Simulation summary

* silver copper oxide (AgCuO) (Cmcm, #63), (100) plane strained biaxially by -1.5%: DFT (PBEsol) m_h* (harmonic average over directions) 0.930 m0, energy difference ΔE with respect to the unstrained lattice 2.106 meV/atom, average in-plane normal stress (+ tensile, − compressive) -1.611 GPa
* Mg4SSeTe2 (Pm), at 1.5 GPa: DFT (PBE) m_e* 0.21 m0
* Mo (Im-3m, #229): r²SCAN+rVV10 D(E) averaged from about 0.2 eV below to about 0.2 eV above E_F 0.566 states/eV per atom, mean magnitude of the group velocity on the Fermi surface 8.364 10⁵ m/s
* monoclinic WO3 (P21/c, #14): DFT (PBE) (remark: doubtful) m_e* 0.42 m0 [measured: electron mass 0.9 m_e (298 K, approximate value)]
* tantalum oxide (Ta2O5) (Cmmm, #65), -0.8% [001] uniaxial strain: DFT (PBE) energy difference ΔE with respect to the unstrained lattice 2.120 meV/atom, longitudinal stress in uniaxial tension (+) or compression (−) -5.693 GPa
* As1 Cl1 Mn2 (P4mm, #99), (001) plane strained biaxially by +2.4%: rev-vdW-DF2 calculated band gap 0.00 eV
* zirconium tin titanium oxide (Zr2SnTiO8) (I-42m, #121): DFT (PBE) (remark: without LO-TO splitting) maximum zone-center phonon frequency (no LO-TO splitting) 697 cm^-1
* Cd2 Mg1 S1 Te2 (Imm2, #44), (100) plane strained biaxially by +3%: DFT (PBE) lattice parameter along the a axis 4.383 Å, b-axis length 4.649 Å, unit-cell edge length c 19.28 Å, density 4.535 g cm⁻³, nearest-neighbor distance averaged over all atoms 2.719 Å, minimum first-shell coordination distance d_min of Mg 2.534 Å
* ordered Hf0.4Zr0.6Se2 (I4/mmm, #139): DFT (PBE) V/N 23.8 Å³ per atom
* copper telluride (CuTe), free-standing 2D crystal: DFT (PBE) wavenumber of the lowest-lying optical phonon at the Brillouin zone centre (negative if imaginary) 66.46 cm^-1
* iron silicide (FeSi) (Pm-3m, #221): DFT (PBEsol) compression modulus 257 GPa [measured: bulk modulus 225 GPa (powder, experimental equation of state to 67 GPa)]
* Be (P63/mmc, #194): r²SCAN+D3(BJ) V/N 7.7 Å³ per atom [measured: volume 8.11 Å³/atom (diffraction)]